HSE06 hybrid DFT predicts that Sr3NiN2O [P4/mmm, tetragonal] ((001) in-plane biaxial strain of +1.5%, no out-of-plane cell relaxation) has a calculated band gap of 2.57 eV.
EV93 predicts that BiSb3Te6 [C2, monoclinic] (remark: doubtful: a label or description may not fit the structure that was computed) has an average DOS within approximately ±0.4 eV of the Fermi level of 0.586 states/eV per atom.
DFT (PBEsol) gives MnN [I4/mmm, tetragonal] ((100) in-plane biaxial strain of -1%) a magnetization M of 0.00 μ_B/atom.
DFT (PBEsol) gives eta-AuSn4 [Ccce, orthorhombic] (+2.25% shear, axes [100] and [010]) (remark: doubtful) an elastic strain energy of 0.004 meV/atom.
optB88-vdW gives L10 PtFe [P4/mmm, tetragonal] (remark: not the ground state) an average DOS within approximately ±0.4 eV of the Fermi level of 1.256 states/eV per atom and a maximum atom-resolved spin moment of 2.879 μB. When PtFe (P4/mmm) is measured, the ordered moment is 2.8 μB (for Fe, by neutron diffraction, on a bulk sample).
HSE06 hybrid DFT gives BaSnO3 [R-3, rhombohedral] (at a pressure of 15 GPa) a calculated direct band gap of 5.312 eV. In experiments on BaSnO3 (Pm-3m) at ambient pressure, the smallest direct gap is 3.5 eV (single crystal, onset of direct absorption, approximate, ellipsometry).
MACE-MPA-0 (machine-learned potential) predicts that TiIr4In3 [I4/mmm, tetragonal] has a bulk modulus B0 of 199 GPa.
r2SCAN meta-GGA predicts that NiSi2 [Fm-3m] (-0.75% biaxial strain in the (001) plane) has a min. optical phonon freq. at Γ (imag. as negative) of 319.6 cm-1.
PBEsol+DMFT gives GdCoPb5 [P4/mmm, tetragonal] ((001) in-plane biaxial strain of +1%) a max. long-lived d moment (PM state) of 0.448 μB, a largest instantaneous d-shell magnetic moment of 1.485 μB and a ratio of the quasiparticle effective mass to the band mass of 1.425.
DFT (PBEsol) gives W3Co4Ag [P3m1] a magnetization M of 0.50 μ_B/atom.
PET-OMat-S (machine-learned potential) gives Co2TaSi2 [I4/mmm, tetragonal] ((100) in-plane biaxial strain of -1.2%) a cell volume per atom of 12.6 Å3/atom.
DFT (PBEsol) predicts that Rb2ScSbSe4 [P2/m] (remark: without LO-TO splitting) has a top zone-centre optical mode of 234 cm-1.
MACE-MPA-0 (machine-learned potential) predicts that NbGeO4 [I-4, tetragonal] has an elastic tensor component C11 of 14.57 GPa, an elastic tensor component C12 of -2.78 GPa, an elastic tensor component C13 of 4.19 GPa, an elastic tensor component C33 of 15.04 GPa and an elastic tensor component C44 of -2.40 GPa.
r2SCAN meta-GGA gives PdNi [Cmcm, orthorhombic] (↑↓↑↓ spin stacking of (100) planes) a theoretical density of 10.53 g/cc and a ⟨dNN⟩ of 2.476 Å.
SevenNet-l3i5+D3(BJ) (machine-learned potential) gives InGaS3 [Cmc2_1, orthorhombic] ((010) in-plane biaxial strain of -1.2%) an elastic strain energy of 2.398 meV/atom and a ⟨σ∥⟩ (tension positive) of -1.460 GPa.
r2SCAN+D3(BJ) gives C26H18Se2 [P-1] (at 0.5 GPa) (remark: without LO-TO splitting) a top zone-centre optical mode of 3217 cm-1.
HSE06 hybrid DFT gives MgZr4In5 [P4/mmm, tetragonal] a calculated band gap of 0.00 eV.
r2SCAN meta-GGA predicts that Ca2SnPbAsP [P4mm, tetragonal] ((001) in-plane biaxial strain of +3%, no out-of-plane cell relaxation) has an average DOS within approximately ±0.2 eV of the Fermi level of 0.246 states/eV per atom, an elastic strain energy of 17.75 meV/atom and a ⟨σ∥⟩ (tension positive) of 3.196 GPa.
HSE06 hybrid DFT gives MgLaAlO4 [Aem2, orthorhombic] a calculated direct band gap of 4.208 eV.
HSE06 hybrid DFT predicts that RbPbAs [P63mc] has a ΔEf of -0.38 eV per atom.
DFT-LDA predicts that CO2 [Pnma] (at 4 GPa) (remark: without LO-TO splitting) has a top zone-centre optical mode of 2443 cm-1. In the lab, CO2 (alpha-CO2 (cubic), Pa-3) shows a highest zone-centre phonon of 2344 cm⁻¹ (film, 65 K, infrared transmission spectroscopy).
rVV10 gives C22H18O2 [P-1, triclinic] (at a pressure of 1 GPa) a min. optical phonon freq. at Γ (imag. as negative) of 49.54 cm-1.
PET-OMAD-S (machine-learned potential) gives HfZrMo4O16 [Pm] (+1.6% biaxial strain in the (001) plane, other dimensions held) an elastic strain energy of 3.587 meV/atom and a ⟨σ∥⟩ (tension positive) of 1.823 GPa.
DFT (PBEsol) predicts that NaV2S2O [P4/mmm, tetragonal] has an average DOS within approximately ±0.4 eV of the Fermi level of 0.338 states/eV per atom, an ω_max(Γ) of the simulation cell of 648.2 cm-1 and a maximum atom-resolved spin moment of 1.286 μB.
TM predicts that ordered YIn0.5Ga0.5 [P4/mmm, tetragonal] (remark: doubtful: it includes the strain energy of another functional's geometry) has a ΔEf of -0.61 eV per atom.
GAM predicts that Ta2Ru5 [R-3m, rhombohedral] has an average DOS within approximately ±0.2 eV of the Fermi level of 1.221 states/eV per atom.
DFT (PBEsol) predicts that BaPbMnZn2As2O2 [I4mm] has an average DOS within approximately ±0.2 eV of the Fermi level of 0.261 states/eV per atom, a spin polarization ratio near the Fermi energy of -60.05 % and a maximum atom-resolved spin moment of 3.964 μB.
HSE06 hybrid DFT gives Rb2SBr4 [I4/mmm, tetragonal] a unit-cell parameter a of 7.680 Å, a lattice constant c of 9.284 Å, a theoretical density of 3.170 g/cc, a ⟨dNN⟩ of 2.807 Å, a smallest first-neighbour distance of rubidium of 3.579 Å and a distance from Rb to its farthest first-shell neighbor of 3.579 Å.
HSE06 hybrid DFT gives SnS [P-6m2, hexagonal] a calculated band gap of 0.00 eV. In the lab, SnS (herzenbergite, Pnma) shows a band gap of 1.1 eV (indirect).
r2SCAN meta-GGA predicts that BaRh2Sb2 [I4/mmm, tetragonal] has a theoretical density of 7.787 g/cc, a ⟨dNN⟩ of 2.797 Å, a unit-cell parameter a of 4.301 Å, a lattice constant c of 13.53 Å and a ⟨dNN⟩ (Sb site, 4-fold coordination) of 2.596 Å.
PET-OMat-S (machine-learned potential) gives MnCo2 [Fd-3m, cubic] a polycrystalline P-wave velocity of 5.380 km/s, a shear sound speed (polycrystalline) of 2.570 km/s and an elastic-constant Debye temperature TD of 372.8 K.
HSE06 hybrid DFT predicts that Pd4Cu3Sn2 [C2/m, monoclinic] ((100) in-plane biaxial strain of +1%) has a cell volume per atom of 15.3 Å3/atom.